First-principles data

tetragonal Na4CdOF4 [I4/mmm]
functional: DD-r2SCANH with spin-orbit coupling
calculated electronic band gap: 4.46 eV

trigonal Mg7Sc5Ti6S24 [P-3m1], metal: Mg, role: anode
functional: r²SCAN
average discharge voltage to a 0.05 V cutoff vs. Mg metal: 0.53 V
capacity for magnesium uptake on discharge to 0.05 V: 332 mAh/g
relative volume change upon reaction with magnesium down to 0.05 V: 1 %

orthorhombic K2Fe3O4 [Ibam]
functional: r2SCAN+U
ρ_calc: 3.87 g cm⁻³
energy above the convex hull of competing phases: 148 meV atom⁻¹

hexagonal BiHg3Se4Br [P63mc]
functional: r²SCAN
clamped-ion permittivity ε∞ computed with the r2SCAN functional: 9.15

rhombohedral BiFeO3 [R-3]
functional: HSE06
volume: 16.6 Å^3/atom
measured: BiFeO3 (R3c): volume 12.36 Å³/atom (296 K, diffraction)

orthorhombic Mn2TeCl2 [Ibam]
functional: r2SCAN+rVV10
largest atomic magnetic moment: 4.19 μ_B
magnetic polarization J: 0.00 T
E(lowest non-FM order) − E(FM): -91 meV per magnetic atom

tetragonal Fe4Al3 [I4/mmm]
functional: the RPA on formation and cohesion (on r2SCAN's orbitals)
RPA atomization energy per atom: 3.97 eV atom⁻¹
energy of formation from the elements within the RPA: -0.18 eV atom⁻¹

monoclinic YNi4PSe4 [C2/m]
functional: r2SCAN+rVV10
formation enthalpy: -0.80 eV atom⁻¹